crystal  symmetry  case  theory  result  observed
Ir3AuO8(112)  Cmmm  -  DFT-r2SCAN  surface energy σ 1.37 J/m2  -
K2MgSb  P4/nmm  -  DFT-PBEsol  magnetic moment per atom 0.00 μ_B/atom  -
ordered CdTe0.75Se0.25(210)  P-43m  -  r2SCAN+rVV10  surface energy σ 0.57 J/m2  -
ZrAsTe  Immm  -  DFT-r2SCAN  shear modulus 45 GPa; Young modulus 112 GPa  -
BeSnP2O8  C2  -  DFT-r2SCAN  magnetic moment per atom 0.00 μ_B/atom  -
WNbCsO6  Cc  -  DFT-HSE06  calculated smallest direct gap 4.65 eV; calculated band gap including spin-orbit coupling 4.35 eV  WNbCsO6 (alloy, Fd-3m): band gap 3.5 eV (diffuse reflectance)
PdHg  P63/mmc  (10-11) surface  DFT-r2SCAN  work function φ 4.63 eV  -
Ti2Cr2Ni2O9(01-11)  P-3c1  -  r2SCAN+U  surface energy σ 1.59 J/m2  -
MgH2 (magnesium hydride)  P-3m1  -  r2SCAN+rVV10  calculated electronic band gap 4.55 eV  -
BeSeO4 (beryllium selenate)  I-4  -  DFT-HSE06  calculated electronic band gap 6.56 eV  -
Ni4Co25  I-43m  -  DFT-r2SCAN  mass density 9.01 g cm⁻³; formation energy with respect to competing phases 72 meV per atom; E_coh per atom 4.66 eV/atom; electronic DOS g(E_F) 0.96 per eV per atom  -
Ba2Sr3P3H  Cm  -  r2SCAN+rVV10  magnetic moment per atom 0.00 μ_B/atom  -